TaTiIr10 (Pmma), 2 + 2 superlattice by DFT (r2SCAN) => average distance between Ta and its 12 nearest neighbours 2.742 angstrom
Cd₃Zn₃SeSTe₄ (Pm), (1,1) superlattice by DFT (r2SCAN) => volume per atom 29 Å^3/atom
PbSnSSe (Cm) by r²SCAN+rVV10 => formation energy per atom -0.6 eV per atom
Hf₄Ni (I4/mmm) by DFT (r2SCAN) => density 13.11 g/cm3, average nearest-neighbor distance 2.887 angstrom, lattice parameter along the a axis 3.155 angstrom, unit-cell parameter c 19.66 angstrom, average distance between Ni and its 12 nearest neighbours 2.885 angstrom
NaLaNiCuAs₂ (P3m1), (1,1) superlattice by AM05 => volume per atom 20 Å^3/atom
ordered Ni₂Ge₀.₅Si₀.₅ (P4/mmm) by MACE-MPA-0 (machine-learned potential) => volume per atom 13 Å^3/atom
Ca₂ZnCdP₂ (Cm), (1,1) superlattice by PET-OMat-S (machine-learned potential) => Voigt–Reuss–Hill shear modulus 27.81 GPa, isotropic Young's modulus in the Voigt–Reuss–Hill (VRH) scheme 70.83 GPa, highest zone-center phonon frequency of the computed cell 264.0 1/cm, Poisson's ratio (Voigt–Reuss–Hill average) 0.274, isotropic aggregate VP 4.825 km/s, polycrystalline transverse sound velocity 2.693 km/s
CaIrPtSiGe (Pmm2), 1 + 1 superlattice by HSE12s => calculated Eg 0.0 eV
EuGe2-type barium disilicide by DFT (LDA) (remark: doubtful: it includes the strain energy of another functional's geometry) => formation energy per atom -0.4 eV per atom [experimental value: BaSi2 (Pnma): formation enthalpy = -140 kJ/mol (powder, Knudsen effusion vapour pressures)]
SrHgBi (P6₃mc) by DFT-PBEsol => volume per atom 31 Å^3/atom
AlB2-type tungsten diboride by rSCAN => near-Fermi-level density of states (DOS, window half-width ≈ 0.4 eV) 0.431 states/eV per atom
Li2CaPH (Cmcm) by DFT (r2SCAN) => formation energy per atom -0.9 eV per atom
Ni₂PdPtSi₂ (P2₁/m), (2,2) superlattice by DFT-PBEsol => volume per atom 12 Å^3/atom
BaLaNO (R3m) by DFT (r2SCAN) => formation energy per atom -2.2 eV per atom
Ta₄CoNi (Cmme), (1,1) superlattice by PET-OMat-S (machine-learned potential) => K0 208 GPa
ordered Ta₀.₅Nb₀.₅Ir₃ (P-3m1), (2,2) superlattice by DFT-PBEsol => volume per atom 15 Å^3/atom
CsCdBr3 (P63/mmc) by DFT (r2SCAN) => volume per atom 35 Å^3/atom [experimental value: CsCdBr3 (P63mc): volume = 34.87 Å³/atom (293 K, diffraction)]
ordered Cd₀.₅Hg₀.₅Te (P3m1), (1,1) superlattice by DFT-PBEsol => volume per atom 34 Å^3/atom
MnFe3Co3Pt (Pm), 2 + 2 superlattice by DFT-PBEsol => density 10.53 g/cm3, average nearest-neighbor distance 2.404 angstrom, lattice parameter along the a axis 5.682 angstrom, lattice parameter b 4.086 angstrom, unit-cell parameter c 8.079 angstrom, angle between the a and c axes of the conventional cell 90.04 °
Mn₂Co₄SiGe (P4/nmm), (2,2) superlattice by DFT (LDA) => total magnetic moment per atom 1.2 Bohr magnetons per atom
MgLuAu₂Zn₂ (P-3m1) by DFT (r2SCAN) => near-Fermi-level density of states (DOS, window half-width ≈ 0.4 eV) 0.388 states/eV per atom
Ta₄FeP (P4/mcc) by hybrid DFT (HSE06) => near-Fermi-level density of states (DOS, window half-width ≈ 0.4 eV) 0.523 states/eV per atom
LaAgIn3 (I4mm) by vdW-DF3-opt1 => formation energy per atom -0.4 eV per atom
BiSeI (P63mc) by optPBE-vdW => calculated Eg 1.5 eV [experimental value: BiSeI (SbSI type, Pnma): band gap = 1.32 eV]